Compound  Symmetry  Case  Theory  Remark  Result  experimental value
orthorhombic Ti2VC3  Immm  under biaxial strain of +1% in the (100) plane, other dimensions fixed  GGA-PBEsol  -  average nearest-neighbor distance 2.116 angstrom; shortest Ti nearest-neighbour distance 2.130 angstrom; distance from Ti to its farthest first-shell neighbor 2.149 angstrom  -
Co2SiO4  Fd-3m  +1.5% biaxial strain in the (001) plane  SevenNet-l3i5 (machine-learned potential)  -  strain-induced change in total energy 0.018 meV atom⁻¹; average of the two in-plane principal stresses (tension taken as positive) 0.772 GPa  -
CoPtNi4Cu2  P3m1  at 5 GPa  GGA-PBEsol  -  cell volume per atom 11.2 Å^3/atom  -
monoclinic Fe3NiP4  Pm  uniaxial [100] strain of -1.5%  GGA-PBEsol  -  cell volume per atom 11.1 Å^3/atom  -
orthorhombic Ta2NbAl9  Fmmm  -  PET-OMat-S (machine-learned potential)  without LO-TO splitting  ω_max(Γ) 378 cm-1  -
trigonal ordered Cd0.5Hg0.5S0.5Se0.5  P3m1  (0001) plane strained biaxially by +2%  LDA  -  cell volume per atom 26.5 Å^3/atom  -
monoclinic PtNi2  C2/m  -  GGA-PBE  -  heat of formation -0.05 eV/atom  -
MgTiO3  I4/mcm  -  GGA-PBE  -  calculated smallest direct gap 2.331 eV  MgTiO3 (R-3): band gap 3.7 eV (298 K)
lonsdaleite (C)  P63/mmc  -1% biaxial strain in the (0001) plane  GGA-PBEsol  -  CBM effective mass 0.37 m_0  unstrained C (diamond, Fd-3m): electron mass 0.386 m_e (single crystal, conductivity, time-resolved cyclotron resonance)
hcp gold  P63/mmc  -  GGA-PBEsol  -  cell volume per atom 17.0 Å^3/atom  volume 17.77 Å³/atom (diffraction)
rhombohedral Na2Mn3NbO8  R-3m  -  WC  not the ground state  near-Fermi-level density of states (DOS, window half-width ≈ 0.4 eV) 0.485 states/eV per atom; spin polarization near the Fermi level 73.43 %; largest local magnetic moment (spin contribution) 3.628 Bohr magnetons  -
ordered Ta0.75Nb0.25S2  -  nanosheet  LDA  -  work function 6.21 eV  -
tetragonal Sn2AlTaO6  P4/mmm  -  GGA-PBE  -  ρ_calc 7.285 g/cc; average nearest-neighbor distance 2.084 angstrom; lattice parameter a 3.963 angstrom; c lattice constant 7.859 angstrom; mean bond length between the Al site and its 6 nearest neighbours 1.961 angstrom  -
monoclinic Li3Co2NbO6  C2/m  -  MACE-MPA-0 (machine-learned potential)  -  cell volume per atom 10.0 Å^3/atom  -
orthorhombic Li2PbHfSe4  Pmm2  -  HSE06@PBE  -  calculated band gap 1.12 eV  -
trigonal WVN2  P3m1  sheared by +5.4% between the [1-100] and [11-20] axes  revPBE  -  near-Fermi-level density of states (DOS, window half-width ≈ 0.2 eV) 0.874 states/eV per atom; strain-induced change in total energy 8.009 meV atom⁻¹; σ_shear 3.912 GPa  -
Fe5Co2Ni3  P2/m  -1% uniaxial strain along [010]  GGA-PBEsol  -  lattice parameter a 6.087 angstrom; length of lattice vector b 2.457 angstrom; c lattice constant 7.453 angstrom; ρ_calc 8.874 g/cc; average nearest-neighbor distance 2.457 angstrom; shortest Co nearest-neighbour distance 2.457 angstrom  -
monoclinic In4GaAlP6  Pm  -  GGA-PBE  -  cell volume per atom 24.4 Å^3/atom  -
rhombohedral ScInO3  R-3c  -  HSE03  -  calculated band gap 3.12 eV  -
rhombohedral CrFeCu4Ge2  R-3m  -  GGA-PBEsol  -  cell volume per atom 12.7 Å^3/atom  -
beta-silicon nitride  -  -  GGA-PBEsol  doubtful: it includes the strain energy of another functional's geometry  heat of formation -1.26 eV/atom  formation enthalpy -828 kJ/mol, or -1.226 eV/atom (powder, 298.15 K, fluorine combustion calorimetry)
MoSSe  -  nanosheet  PBE+SOC  doubtful  electron affinity 3.58 eV  -
monoclinic ordered Rb0.5Li0.5F  C2/c  uniaxial [100] strain of +0.8%  GGA-PBEsol  -  strain-induced change in total energy 0.154 meV atom⁻¹; stress along the uniaxial loading direction (positive for tension) 0.405 GPa  -
rhombohedral FeAu2CdZn4  R-3m  -  GGA-PBEsol  -  ρ_calc 11.39 g/cc; average nearest-neighbor distance 2.606 angstrom; lattice parameter a 4.358 angstrom; c lattice constant 21.89 angstrom; mean bond length between the Fe site and its 8 nearest neighbours 2.617 angstrom  -